{"compound": "Ba2YInSe5", "space_group": "Cmc2_1", "method": "GGA-PBE", "volume per atom [Å³/atom]": 30.8, "experimental value": "volume = 29.37 Å³/atom (153 K, diffraction)"}